Computed values

Crystal	Space group	Case	experiment	Functional	Result
BaBiFeO₆Ti	No. 26	-	-	r2SCAN+U	ΔEf -2.46 eV per atom
AgCuNiO₄	No. 10	-	-	r2SCAN	average volume per atom 12.3 Å³/atom
InS₄ScTl₂	No. 164	-	-	G0W0 from r2SCAN (with r2SCAN's spin-orbit coupling added)	calculated minimum direct band gap (G0W0+SOC) 2.79 eV; calculated offset of the smallest direct gap above the band gap in G0W0 with SOC 1.54 eV
Al₂AuLi₂Pd₂Ti₃Tl	No. 44	-	-	B3LYP	magnetization M 0.00 Bohr magnetons per atom
B₂NbV	No. 38	-	-	r2SCAN	ρph(300 K) along the best-conducting direction (r2SCAN) 10.62 uOhm cm; resistivity anisotropy ρ_max/ρ_min (r2SCAN) 1.51; Ziman resistivity ρe-ph at T = 77 K 0.62 uOhm cm; phonon-limited temperature coefficient of resistivity α (r2SCAN, 300 K) 0.466 % per K; electron transport lifetime τtr at 300 K (Drude model, r2SCAN) 23.2 fs; ħω_p (r²SCAN) 4.16 eV
ThPa3C4	Cmmm	-	-	PBEsol	crystal density 12.24 g/cm^3; E_hull (compound itself excluded from the hull) 16 meV per atom; density of states at the Fermi energy 0.80 per eV per atom
SrSbO2I	Cmcm	-	-	r2SCAN+rVV10 with the gap of HSE06, with independent particles	imaginary part of the film's refractive index at 193 nm 1.27; thin-film refractive index (n) at λ = 193 nm 2.61
BiSc₂Te	No. 57	-	-	the Boltzmann equation for a metal (r2SCAN, scaled by Ziman's formula, with PBEsol's spin-orbit correction)	Ziman resistivity ρe-ph at T = 77 K 4.45 uOhm cm
hcp Zr	-	(202̄3)-oriented surface	Zr (P63/mmc): work function 4.12 eV (thermionic emission)	r2SCAN+D4	workfunction 3.56 eV
BaGeSn	No. 62	no spin	-	r2SCAN	average volume per atom 34.7 Å³/atom
Cd₃FeSe₄	No. 25	-	-	HSE06	calculated VBM–CBM gap 1.78 eV
N₃Sc₂Zr	No. 71	spin-orbit: if heavy	-	r2SCAN	lowest principal value of ρe-ph at 300 K from r2SCAN with any correction for spin-orbit interaction 10.44 uOhm cm; resistivity anisotropy ρ_max/ρ_min (r2SCAN, with any spin-orbit correction) 1.13; Ziman resistivity ρe-ph at T = 77 K 0.42 uOhm cm; r2SCAN phonon-limited temperature coefficient of resistivity α at 300 K with any correction for spin-orbit coupling 0.514 % per K; r2SCAN Drude scattering time τ of electrons at 300 K, including any SOC correction 13.8 fs; ħω_p (r2SCAN, incl. any SOC correction) 5.62 eV
In₂SiTe	No. 122	temperature: 300	-	Boltzmann equation in PET-MAD, on a structure that the potential relaxed and DFT didn't	ratio of coherences' conductivity κC to total lattice thermal conductivity at 300 K (Boltzmann equation, machine-learned force field) 1.00 %; four-phonon scattering fraction for heat-carrying phonons at 300 K (BTE, MLIP) 19.0 %; phonon mean free path at 50% cumulative lattice thermal conductivity at 300 K (BTE, machine-learning potential) 85.2 nm; aa component of the lattice thermal conductivity tensor at 300 K (phonon Boltzmann equation, ML interatomic potential) 5.33 W/mK; phononic thermal conductivity κph parallel to the crystallographic b axis at 300 K from the BTE with a machine learning potential (MLP) 5.33 W/mK; κL along c at 300 K (MLIP-BTE) 4.65 W/mK
OPb₃Sr	No. 129	-	-	r2SCAN	crystal density 9.18 g/cm^3; E_hull (compound itself excluded from the hull) 94 meV per atom; density of states at the Fermi energy 0.33 per eV per atom
Cr₅Ge₃	No. 140	-	-	r2SCAN	ΔEf -0.01 eV per atom
Al₂MgP₄Si	No. 82	-	-	r2SCAN+rVV10	magnetization M 0.00 Bohr magnetons per atom
Al₂CdGeN₄	No. 31	-	-	r2SCAN+rVV10	crystal density 5.27 g/cm^3; E_hull (compound itself excluded from the hull) 22 meV per atom; E_coh per atom 4.91 eV per atom
AlInN₂	No. 115	temperature: 300	-	Boltzmann equation in the hybrid HSE06	HSE06 lattice thermal conductivity κ_lat at 300 K, averaged over x, y and z 115.0 W/mK; lowest principal lattice thermal conductivity (LTC) at 300 K from an HSE06 phonon BTE calculation 83.52 W/mK; ratio of maximum to minimum directional lattice thermal conductivity at 300 K from the Boltzmann transport equation with HSE06 1.56; mean ratio of phonon linewidth to phonon frequency at 300 K from the Boltzmann equation with HSE06 force constants 0.30 %; coherence fraction κC/κL at 300 K (HSE06, BTE) 0.00 %
BrGeSi	No. 194	(0001)-oriented surface	-	r2SCAN	ionisation energy 5.31 eV
AlInO₃	No. 194	-	-	G0W0 from r2SCAN, before the exciton	calculated G0W0 band gap without excitonic effects 4.77 eV
CaHg₂	No. 191	-	-	r2SCAN	incompressibility 46 GPa
Zn2PI	Pna21	-	-	r2SCAN+rVV10	crystal density 4.73 g/cm^3; E_hull (compound itself excluded from the hull) -6 meV per atom; E_coh per atom 2.52 eV per atom
Al₄La₃O₇	No. 139	-	-	r2SCAN	magnetization M 0.00 Bohr magnetons per atom
O₂Zr	No. 12	-	O2Zr (baddeleyite, P21/c): density 5.89 g/cm³ (specific gravity); O2Zr (monoclinic, P21/c): smallest direct gap 5.3 eV (electron energy loss spectroscopy)	r2SCAN0	calculated smallest valence-to-conduction band separation at the same k-point 7.55 eV; crystal density 4.66 g/cm^3
ullmannite-type IrSSb	-	-	density 10.5 g/cm³ (tolovkite)	HSE06	calculated smallest valence-to-conduction band separation at the same k-point 2.34 eV; calculated electronic band gap Eg with SOC included 2.09 eV; crystal density 10.45 g/cm^3; E_hull (compound itself excluded from the hull) -120 meV per atom
ReB2S4	P-1	-	-	r2SCAN+rVV10	G-modulus 37 GPa; modulus of elasticity 90 GPa
HfO₆Ta₃	No. 148	temperature: 300	-	r2SCAN	LTC in the direction of easiest heat flow at 300 K from the phonon Boltzmann equation at the r2SCAN level 14.15 W/mK; lattice contribution to the thermal conductivity at 300 K (directional average, single isotope per element, r2SCAN + BTE) 12.84 W/mK; four-phonon scattering fraction for heat-carrying modes at 300 K from the Boltzmann transport equation with r2SCAN 3.3 %; r2SCAN BTE mean free path Λ50 at 50% thermal conductivity accumulation at 300 K 153.3 nm; lattice contribution to the thermal conductivity along a at 300 K (Boltzmann transport, r2SCAN functional) 12.16 W/mK; b-axis κl at T = 300 K obtained by solving the BTE with the r²SCAN functional 12.16 W/mK
In₂SbTe	No. 166	-	-	r2SCAN+rVV10	median-to-maximum ratio of the plasma frequencies along the three principal axes 1; solar absorptance of a flat surface 41 %; light transmittance τv of a layer of thickness 10 nm under daylight illumination 11 %; −ε′/ε″ (532 nm) 0.21; reflectance R at λ = 532 nm 67 %; reflectivity difference ΔR between polarisations at λ = 532 nm 0 points
F₆Ho₆N₆W	No. 148	(0001)-oriented surface	-	r2SCAN	E_surf 0.95 J m-2
alpha-Li2IrO3	C2/m	-	bulk modulus 106 GPa (single crystal, synchrotron single-crystal XRD to 3.8 GPa)	r2SCAN+rVV10	incompressibility 139 GPa
AsO₄SbZn	No. 55	(110)-oriented surface	-	r2SCAN+rVV10	ionisation energy 6.38 eV
Ni₃U	No. 194	(101̄2)-oriented surface	-	r2SCAN	E_surf 1.78 J m-2